Simulation summary

hybrid DFT (HSE06) predicts that PbSc2Se4 (space group Pnma) has a calculated minimum vertical gap between the valence and conduction bands of 2.20 eV, a calculated band gap including spin-orbit coupling of 1.74 eV, a D_calc of 5.89 g/cm3 and an energy above the lowest-energy combination of other phases of 14 meV atom⁻¹. Experiment gives PbSc2Se4 (orthorhombic) a density of 5.9808 g/cm³ (calculated from X-ray cell).
DFT (r2SCAN) predicts that the (001) surface of Sc5In2O2 (space group Imma) has a surface energy γ of 1.09 J m-2.
r²SCAN+rVV10 gives K3LiP2O7 (space group C2221) a volume of 14.1 A^3/atom.
phonons at Γ and the response to a field (r²SCAN+rVV10) predicts that MgZn4Te5 (space group P3m1) has a total (electronic + ionic) dielectric constant passed to AMSET of 9.5 and an effective polar optical phonon energy of 27 meV.
strained cells' stresses (r²SCAN) gives kesterite Cu2ZnGeS4 (space group I-4) (temperature: 300, bands: hse06, carriers: electrons, doping: 19) a longitudinal (P-wave) modulus fed into AMSET of 133 GPa.
DFT (r2SCAN) predicts that the palladium arsenide Pd4As (space group P-421c) has a bulk elastic modulus of 163 GPa.
DFT (r2SCAN) predicts that the palladium selenide Pd5Se4 (space group P21/c) has a spin polarization of the current (negative for minority spin) of 0.00 %, a min. plasma freq. over all directions of 2.49 eV, a maximum plasma frequency over all directions of 2.91 eV, a bulk resistivity times mean free path, ρ_0λ of 25.9 10⁻¹⁶ Ω m², a resistivity × electron MFP, best axis of 23.1 10⁻¹⁶ Ω m² and a product of bulk resistivity and mean free path along the least favourable axis of 30.2 10⁻¹⁶ Ω m².
DFT (r2SCAN) predicts that Mg2Pd7Hg3 intermetallic (space group I4/mmm) has an electrical resistivity at 300 K of 10.5 μΩ cm.
hybrid DFT (HSE06) gives Bi2OF4 (space group C2/c) a calculated band gap of 5.68 eV.
perturbation theory for the dielectric response (r²SCAN) predicts that TeOF2 (space group P21) has an optical dielectric constant entering the Fröhlich polaron model of 3.24.
DFT (r2SCAN) gives PdIn intermetallic (space group Pm-3m) a G of 35 GPa and a Young's modulus of 97 GPa.
DFT (r2SCAN) gives Sr3Si2As4 (space group C2/c) an E_form of -1.00 eV atom⁻¹.
r²SCAN+U predicts that the magnesium titanium oxide Mg2Ti3O8 (space group P63mc) has a bulk elastic modulus of 152 GPa.
DD-r²SCANH predicts that β-Li3PO4 (space group Pmn21) has a calculated band gap of 10.64 eV. In the lab, Li3PO4 (γ, Pnma) shows a band gap of 8.0 eV (single crystal).
AMSET without the carriers' screening of phonons (r²SCAN's bands fitted to HSE06's, with spin-orbit coupling) predicts that the bismuth selenide Bi2Se3 (space group Pnma) has an electron mobility at 600 K (AMSET) of 18 cm²/Vs, a peak n-type thermoelectric power factor S²σ at 600 K from AMSET of 5.2 μW/(cm K²), a S (AMSET, n_e = 10¹⁹ cm⁻³, T = 600 K) of -327 uV/K, a zT_max (n-type, 600 K, assumed κ_lat) of 0.27, a second-best-axis μ_n at 600 K computed with AMSET of 19 cm²/Vs and an intrinsic electron–polar-phonon scattering rate at 600 K of 182.2 per ps.
r²SCAN with the coupling to phonons predicts that the zirconium niobium carbide ZrNb2C3 (space group P-3m1) has an electronic specific heat coefficient γ calculated with r2SCAN of 6.64 mJ/(mol K²).
hybrid DFT (HSE06) predicts that CsAlSiO4 (space group Pna21) has a magnetization M of 0.00 μB/atom.
r²SCAN with the gap of HSE06, with independent particles predicts that monoclinic Ba2BiTaO6 has a largest principal refractive index at 450 nm of 2.35.
DFT (r2SCAN) gives the manganese iron silicide Mn3FeSi4 (space group R3) a volume of 11.6 A^3/atom.
r²SCAN+rVV10 predicts that KAuTe (space group P63/mmc) has a D_calc of 6.63 g/cm3, an energy above the lowest-energy combination of other phases of -50 meV atom⁻¹, a cohesive energy E_c of 3.12 eV atom⁻¹ and an electronic density of states at the Fermi level N(E_F) of 0.02 per eV per atom.
r²SCAN+U gives Ca3Fe2Zr2SiO12 (space group I41/acd) a volume of 12.6 A^3/atom.
hybrid DFT (HSE06) predicts that Ba2LuSbO6 (space group Fm-3m) has a lattice contribution to the thermal conductivity at 300 K, maximum over all directions (Boltzmann transport, HSE06) of 4.82 W/m·K.
DFT (r2SCAN) gives Y2Ni2Hg intermetallic (space group Cmmm) a volume of 19.9 A^3/atom.
DFT (r2SCAN) predicts that the sodium niobium sulfide NaNbS2 (space group P63/mmc) has a volume of 17.8 A^3/atom. As measured, it has a volume of 17.81 Å³/atom (diffraction).
Boltzmann equation in r²SCAN, with Li's mass set to 39.1 predicts that ilmenite-type LiAsO3 (temperature: 300, mass of: Li, mass: 39.1) has a directionally averaged κ_L at 300 K from the r2SCAN phonon BTE with one element's mass altered of 11.05 W/m·K, a phonon thermal conductivity κ_ph in the highest-κ direction at 300 K, from the Boltzmann equation with r2SCAN and a modified mass for one element of 14.60 W/m·K, a lattice thermal conductivity along the least conductive direction at 300 K (BTE, r2SCAN, one element's atomic mass modified) of 3.94 W/m·K, a lattice thermal conductivity anisotropy κ_max/κ_min at 300 K with one element's mass changed (BTE, r2SCAN) of 3.70, an orientationally averaged lattice thermal conductivity κ_l at 300 K with monoisotopic elements and mass substitution on one species (Peierls–Boltzmann equation, r2SCAN) of 11.25 W/m·K and a r²SCAN BTE mode-averaged phonon linewidth normalized by frequency at 300 K with mass substitution on one element of 1.69 %.
Boltzmann equation in r²SCAN gives MgCd3S4 (space group P-43m) a relative coherence contribution to the lattice thermal conductivity at 300 K (BTE, r2SCAN) of 1.54 %, a max/min LTC anisotropy at 300 K (DFT-r2SCAN + BTE) of 1.00, a minimum over directions of the lattice thermal conductivity κ_l at 300 K from r2SCAN Boltzmann transport of 8.85 W/m·K, a mean relative spectral width of the phonon modes at 300 K from Boltzmann transport theory at the r²SCAN level of 1.46 % and a mean phonon thermal conductivity at 300 K calculated with the r2SCAN functional of 8.85 W/m·K.
r²SCAN+rVV10 predicts that the tin antimonide Sn3Sb4 (space group R-3m) has a magnetization M of 0.00 μB/atom.
DFT (r2SCAN) predicts that the calcium gold tantalum oxide Ca2AuTaO6 (space group P21/m) has an E_form of -2.54 eV atom⁻¹.
strained cells' stresses (r²SCAN+rVV10) predicts that Cs2GeSe3 (space group C2/m) has a longitudinal (P-wave) modulus fed into AMSET of 23 GPa.
DFT (r2SCAN) predicts that TiVGeC (10-10) (space group P63mc) has an electron work function of 4.01 eV.
DFT (PBEsol) predicts that alpha2-Ti3Ga has a D_calc of 5.63 g/cm3, an energy above the lowest-energy combination of other phases of -19 meV atom⁻¹ and an electronic density of states at the Fermi level N(E_F) of 0.68 per eV per atom.
DFT (r2SCAN) gives Ce3Cu4Ge4 (space group Immm) a D_calc of 7.72 g/cm3, an energy above the lowest-energy combination of other phases of 24 meV atom⁻¹, a cohesive energy E_c of 4.52 eV atom⁻¹ and an electronic density of states at the Fermi level N(E_F) of 0.65 per eV per atom.